Calculated properties

[HSE03] Ba2TaSnO6 in P4/mmm, at 8 GPa: computed band gap = 0.0 eV
[r²SCAN] HfIr2Sc2 in P-3m1, +1.5% uniaxial strain parallel to [11-20]: computed band gap = 0.0 eV
[PBEsol] Al4CuGaO8 in R3m: computed band gap = 0.4 eV
[HSE06] Ba2HfO4 in I4/mmm, on the lattice of Ba2GeO4: computed band gap = 4.7 eV
[MS-PBEl] InGa2N2As in Imm2, -1.5% biaxial strain in the (001) plane: computed band gap = 0.0 eV
[HSE06] Ca4Se3Te in R-3m: computed band gap = 2.3 eV
[HSE03] P2SrZn2 in I4/mmm: computed band gap = 0.7 eV; vs measured: P2SrZn2 (P-3m1): band gap 1.7 eV (powder, diffuse reflectance)
[HSE03+SOC] CGaTa2 in R3m: computed band gap = 0.0 eV